We ran DFT (r2SCAN) on TbPtGa (Pnma, No. 62) and found that its spectral width of the hyperbolic regime is 0.00 eV and its average interband ε₂ between 800 and 2500 nm is 41.
When MgPt<sub>4</sub>CuAl<sub>2</sub> (R-3m, No. 166) is calculated with DFT (r2SCAN), the interband contribution to ε<sub>2</sub> at 0.5 eV is 33, the interband contribution to ε<sub>2</sub> at 0.75 eV is 13, the interband contribution to ε<sub>2</sub> at 1 eV is 14, the interband contribution to ε<sub>2</sub> at 1.25 eV is 11, the interband contribution to ε<sub>2</sub> at 1.5 eV is 11 and the interband contribution to ε<sub>2</sub> at 2 eV is 8.9.
When CsYS<sub>4</sub> (P4/nbm, No. 125) is calculated with r2SCAN+rVV10 shifted to the HSE06 gap, the calculated absorption onset relative to the band gap is 1.21 eV, the photon energy at which the direct absorption coefficient reaches 10 μm⁻¹ is 3.74 eV, the α<sub>direct</sub> at λ = 589 nm is 0.00 per μm and the η<sub>max</sub> of an ideal 0.5 μm thick solar cell (direct transitions only) is 2.0 %.
We ran r2SCAN+rVV10 on K2TaBr2Cl4 (C2/m) and found that its energy separation to the next valence band of the same spin is 2.68 eV.
When PdRuTe4 (P21/c) is calculated with DFT (r2SCAN), the CIELAB lightness L* is 74, the a* value is 0.00, the CIELAB b* (+ yellow, − blue) is 0.00 and the chroma in the CIE L*a*b* colour space is 1.
We ran DFT (r2SCAN) on MnAu<sub>3</sub> (I4/mmm, No. 139) and found that its Mn 3d electron count per atom (filled states) is 5.4, its DOS-weighted average of E − E<sub>F</sub> over occupied Mn 3d states is -3.68 eV, its Au 5d electron count per atom (filled states) is 9.7 and its DOS-weighted average of E − E<sub>F</sub> over occupied Au 5d states is -4.82 eV.
We ran DFT (r2SCAN) on Ag<sub>8</sub>SnSe<sub>6</sub> (Pmn2<sub>1</sub>, No. 31) and found that its distance to the convex hull is 0.0 meV per atom, its cohesive energy is 2.97 eV per atom, its density ρ is 6.94 g/cm3 and its formation energy with SOC is -0.208 eV per atom. As measured, it has a density of 7.01 g/cm³ (298 K, directly measured density) and a formation enthalpy of -320.4 kJ/mol (EMF with Ag4RbI5 solid electrolyte).
We ran DFT (r2SCAN) on CaRh<sub>3</sub>C (Pm-3m, No. 221) and found that its EFG tensor eigenvalue V<sub>zz</sub> for Ca is 0.00 ×10²¹ V/m², its EFG tensor eigenvalue V<sub>zz</sub> for Rh is -0.13 ×10²¹ V/m², its asymmetry parameter η of the Rh EFG tensor is 0.00 and its EFG tensor eigenvalue V<sub>zz</sub> for C is 0.00 ×10²¹ V/m².
We ran DFT (r2SCAN) on CaSc<sub>5</sub>Zn<sub>6</sub> (Immm, No. 71) and found that its volume per atom is 19.2 Å³/atom.
When Pt<sub>2</sub>Cu<sub>2</sub>ZnGa<sub>2</sub> (C2/m, No. 12) is calculated with DFT (r2SCAN), the shear modulus μ is 50.0 GPa, the Young's modulus of elasticity is 136 GPa, the transverse contraction ratio is 0.36, the density ρ is 12.4 g/cm3, the inverse volume compressibility is 157 GPa and the Ranganathan–Ostoja-Starzewski anisotropy index is 0.95.
We ran r2SCAN+rVV10 on CsZnBr<sub>3</sub> (C2/m, No. 12) and found that its average Bader charge of Cs is 0.86 e, its average Bader charge of Zn is 1.01 e and its average Bader charge of Br is -0.62 e.
We ran DFT (r2SCAN) on Y<sub>8</sub>C<sub>3</sub>S (R-3m, No. 166) and found that its Weiss temperature is 65 K.
When Hf<sub>4</sub>GeSiC<sub>2</sub> (P-6m2, No. 187) is calculated with DFT (r2SCAN), the DOS at E<sub>F</sub> is 0.35 per eV per atom.
We ran hybrid DFT (HSE06) on TaNi<sub>2</sub>Te<sub>2</sub> (Pnma, No. 62) and found that its calculated band-gap energy is 0.00 eV.
We ran DFT (r2SCAN) on V<sub>6</sub>PtAu (Pm-3, No. 200) and found that its ⟨V<sub>Bader</sub>⟩(V) is 11.3 Å3, its ⟨V<sub>Bader</sub>⟩(Pt) is 23.0 Å3 and its ⟨V<sub>Bader</sub>⟩(Au) is 22.5 Å3.
We ran DFT (r2SCAN) on Sc<sub>2</sub>HfRh<sub>4</sub>Zn (R-3m, No. 166) and found that its ε′(633 nm) is -2.7 and its imaginary permittivity ε″ at 633 nm is 13.